DFT results

At the rSCAN level, tetragonal NbRu (pressure: 12 GPa) shows a cell volume per atom of 15.1 A^3/atom. As measured, NbRu (P4/mmm) at ambient pressure has a volume of 15.21 Å³/atom (diffraction). According to DFT (PBE), hexagonal Co₂Rh in P6̄m2, hexagonal (uniaxial strain ε = -2% along [0001]) has a unit-cell edge length a of 2.626 Å, a c-axis lattice parameter of 24.32 Å, a density of 10.09 g/cm3, a mean distance to the closest neighbouring atom of 2.490 Å, a minimum distance from Rh to its nearest neighbors of 2.573 Å and a distance from Rh to its farthest first-shell neighbor of 2.626 Å. According to PET-OMAD-S+D3(BJ) (machine-learned potential), cubic BiLi₂Na in Fm3̄m, cubic (remark: without LO-TO splitting) has an ω_max(Γ) of 305 cm⁻¹. According to DFT (PBEsol), tetragonal AlGeZn in P4mm, tetragonal has a density of 5.263 g/cm3, a mean distance to the closest neighbouring atom of 2.660 Å, a unit-cell edge length a of 2.828 Å, a c-axis lattice parameter of 6.510 Å and an average distance from the Ge site to its 9 nearest neighbors of 2.812 Å. According to PBEsol+D3(BJ), orthorhombic AlAs₃Ga₂ in Imm2, orthorhombic (uniaxial strain ε = -0.8% along [010]) has a cell volume per atom of 22.1 A^3/atom. At the DFT (PBEsol) level, BaSr2Hf3O9 in P-3m1 (on the lattice of BaSr2Ti3O9) shows a calculated electronic band gap of 3.75 eV. According to DFT (LDA), hexagonal zirconium nitride in P6₃/mmc, hexagonal (-1.5% (112̄0) biaxial strain) has a lowest ω_opt(Γ) (< 0 if imaginary) of 191.8 cm⁻¹. At the DFT (PBE) level, a sheet of WMoSe4 (+1.6% biaxial strain in its plane) shows an ionization potential of 5.28 eV. At the DFT (PBEsol) level, a sheet of Sb6STe8 (+1.6% biaxial strain in its plane) shows a strain-induced change in total energy of 3.540 meV atom⁻¹ and a mean in-plane stress (σxx + σyy)/2 (negative in compression) of 1.167 N/m. At the PBEsol+D3(BJ) level, orthorhombic ordered InP₀.₄As₀.₆ in Imm2, orthorhombic (remark: doubtful: it includes the strain energy of another functional's geometry) shows a heat of formation of -0.13 eV per atom. According to MACE-MPA-0+D3(BJ) (machine-learned potential), monoclinic ordered Mg₀.₅Zn₀.₅Cl₂ in C2/m, monoclinic (remark: without LO-TO splitting) has an ω_max(Γ) of 307 cm⁻¹. At the DFT (PBEsol) level, monoclinic CoFe₃NiPd in Cm, monoclinic (uniaxial strain ε = +1.2% along [001]) shows a cell volume per atom of 11.7 A^3/atom. At the PET-MAD-S 1.6 (machine-learned potential) level, cubic scandium nitride in Fm3̄m, cubic (cell parameters taken from NbN) shows a B0 of 246 GPa. Measurements on ScN (Fm-3m) find a bulk modulus of 221 GPa (powder, synchrotron XRD in a diamond anvil cell to 53.9 GPa). At the DFT (PBEsol) level, hexagonal AlCu in P6̄m2, hexagonal (uniaxial strain ε = +2% along [11̄00]) shows a D(E) averaged from about 0.2 eV below to about 0.2 eV above EF of 0.246 states/eV per atom, an avg. Fermi velocity vF of 8.469 10⁵ m/s, a strain-induced change in total energy of 2.131 meV atom⁻¹ and a uniaxial stress σ (positive in tension) of 2.117 GPa. At the DFT (LDA) level, tetragonal BaTiO3 in P4mm (+0.75% biaxial strain in the (001) plane) shows an orientationally averaged electronic relative permittivity εr,∞ of 6.387, a directionally averaged long-wavelength refractive index of 2.527 and an optical anisotropy Δn (ne − no) of -0.106. Measurements on unstrained BaTiO3 (P4mm) find an electronic permittivity of 5.4, a refractive index of 2.365 (at 546 nm) and a size of the birefringence of 0.064 (single crystal, at 600 nm). According to WC, anti-CdI2-type tantalum hemicarbide (-2% (0001) biaxial strain) has a calculated electronic band gap of 0.00 eV. When unstrained Ta2C (P-3m1) is measured, the band gap is 0 eV (a metal, no gap).